First-principles data

Task: estimate the LDA result for Si₂STeSe₂ in Cm, monoclinic (remark: doubtful: it relaxed to a cell whose proportions differ from the given one's by over 8%).
Answer: orientationally averaged effective hole mass (harmonic average) 1.242 m_0 and highest phonon frequency at q = 0 for the cell used in the calculation 531.6 cm-1

Task: estimate the rev-vdW-DF2 result for CdGa$_{2}$SnAs$_{4}$ in I$\bar{4}$2m.
Answer: E$_{f}$ -0.18 eV per atom

Task: estimate the HSEsol+SOC result for CuBiOTe in P4/nmm (+0.75% axial strain in the [100] direction).
Answer: computed bandgap 0.20 eV
In the lab, unstrained CuBiOTe (P4/nmm) shows a band gap of 0.4 eV (optical measurement).

Task: estimate the r2SCAN result for ScIn2AlN4 in P2/m.
Answer: orientationally averaged effective hole mass (harmonic average) 0.467 m_0, G$_{Hill}$ 123.4 GPa, VRH Young's modulus 309.3 GPa, ν$_{H}$ 0.253 and longitudinal sound speed in the polycrystalline material 7.542 km/s

Q: What does PET-OMat-S (machine-learned potential) give for Sc$_{6}$In$_{3}$PN$_{2}$ in C2/m?
A: The K$_{0}$ is 82 GPa.

Task: estimate the r2SCAN result for Mg3Rh2Cu in Cmmm.
Answer: D$_{calc}$ 6.410 g/cm3, mean nearest-neighbour distance 2.645 Å, unit-cell parameter a 4.296 Å, b-axis length 12.91 Å, lattice parameter c 3.198 Å and mean bond length between the Rh site and its 14 nearest neighbours 2.859 Å

Q: What does PBEsol give for LaCo$_{2}$B$_{2}$ in Fddd?
A: The λ$_{ep}$ is 0.319 and the average distance an electron travels between collisions at 300 K is 5.688 nm.

Q: What does PET-OMat-S (machine-learned potential) give for SrCaAu$_{2}$Ag$_{2}$ in C2/m?
A: The highest phonon frequency at q = 0 for the cell used in the calculation is 177.6 cm-1.

Task: estimate the LDA result for Ga2Al2P3Sb in P3m1 (remark: doubtful: it includes the strain energy of another functional's geometry).
Answer: E$_{f}$ -0.38 eV per atom

Q: What does HSE06 give for Sc6As3TeSe2 in C2/m?
A: The DOS within ~0.4 eV of E$_{F}$ is 0.349 states/eV per atom.

Task: estimate the HSE06 result for ScHfB$_{4}$ in Immm.
Answer: DOS within ~0.2 eV of E$_{F}$ 0.155 states/eV per atom

Q: What does B1WC give for WSTe in P$\bar{3}$m1 ((0001) plane strained biaxially by +0.8%)?
A: The computed bandgap is 0.93 eV.

Q: What does DSH give for BeZn3Te4 in I-42m?
A: The computed bandgap is 3.09 eV.

Task: estimate the vdW-DF3-opt1 result for GeSbTe3 in R3m (-2.4% uniaxial strain along [1-100]).
Answer: DOS within ~0.2 eV of E$_{F}$ 0.546 states/eV per atom, energy relative to the unstrained structure 1.494 meV/atom and applied uniaxial stress (σ > 0 for tension) -0.534 GPa

Q: What does PET-OMAD-S+D3(BJ) (machine-learned potential) give for Cu$_{2}$Al$_{2}$SSe$_{3}$ in C2?
A: The E$_{f}$ is -0.61 eV per atom.

Q: What does r2SCAN give for alpha-ThSi2-type LaSi$_{2}$?
A: The cell volume per atom is 21.9 A^3/atom.

Q: What does PBEsol give for Co$_{5}$Al$_{4}$Ge in P4/mmm (uniaxial [001] strain of +1%, laterally clamped)?
A: The net magnetic moment μ is 0.12 Bohr magnetons per atom.

Task: estimate the HSE06 result for BaSr$_{2}$AlO in P4/mmm.
Answer: cell volume per atom 29.3 A^3/atom

Task: estimate the RPA@r2SCAN result for BaZnPH in P3m1.
Answer: E$_{f}$ -0.82 eV per atom

Task: estimate the LDA result for YNi2Ga in P63/mmc.
Answer: DOS within ~0.2 eV of E$_{F}$ 0.577 states/eV per atom

Q: What does PBEsol give for InAlS2 in Ima2?
A: The electron effective mass is 0.31 m_0.

Q: What does r2SCAN+D3(BJ)-ATM give for cubic ReO$_{3}$ in Pm$\bar{3}$m (+0.5% axial strain in the [111] direction)?
A: The cell volume per atom is 13.1 A^3/atom.
As measured, unstrained ReO3 (Pm-3m) has a volume of 13.02 Å³/atom (diffraction).

Q: What does HSE06 give for RbAlSbH in P3m1?
A: The computed bandgap is 2.40 eV.

Q: What does SevenNet-0 (machine-learned potential) give for Zr$_{4}$InO$_{2}$Se in P$\bar{6}$m2?
A: The elastic stiffness constant C$_{44}$ is 62.36 GPa, the ν$_{H}$ is 0.362, the longitudinal sound speed in the polycrystalline material is 5.892 km/s, the polycrystalline transverse sound velocity is 2.736 km/s and the θ$_{D}$ from elastic constants is 362.0 K.